Calculated properties

At the PBEsol level, TiHfO4 in I-4m2, No. 119 (under uniaxial strain of +2% in the [001] direction) (remark: without LO-TO splitting) shows a top optical phonon of 689 cm-1. At the r2SCAN level, InAu2 in I4/mmm, No. 139 (same cell size and shape as Au2Al) (remark: without LO-TO splitting) shows a top optical phonon of 172 cm-1. At the PET-OMAD-S (machine-learned potential) level, antifluorite SnMg2 (same cell size and shape as Mg2Pb) (remark: without LO-TO splitting) shows a top optical phonon of 197 cm-1. Measurements on unstrained SnMg2 (antifluorite, Fm-3m) find a highest zone-centre phonon of 221 cm⁻¹ (ceramic, 300 K, Raman spectroscopy). According to SevenNet-l3i5 (machine-learned potential), AlY2ScO6 in R3, No. 146 (remark: without LO-TO splitting) has a top optical phonon of 627 cm-1. At the PET-MAD-S 1.6+D3(BJ) (machine-learned potential) level, Sb2Te3 in R-3m, No. 166 (under biaxial strain of +1% in the (0001) plane) (remark: without LO-TO splitting) shows a top optical phonon of 176 cm-1. Measurements on unstrained Sb2Te3 (R-3m) find a highest zone-centre phonon of 166.4 cm⁻¹ (Raman). According to PBEsol, AgCl in F-43m (remark: without LO-TO splitting) has a top optical phonon of 143 cm-1. Experiment gives AgCl (Fm-3m) a highest zone-centre phonon of 119 cm⁻¹ (25 K, far-infrared reflection). According to PBEsol, a sheet of CaH2O2 (-3% biaxial strain in its plane) (remark: without LO-TO splitting) has a top optical phonon of 3803 cm-1. At the PET-OMat-S+D3(BJ) (machine-learned potential) level, NaFeN in P63mc (+1% biaxial strain in the (10-10) plane, other dimensions held) (remark: without LO-TO splitting) shows a top optical phonon of 622 cm-1.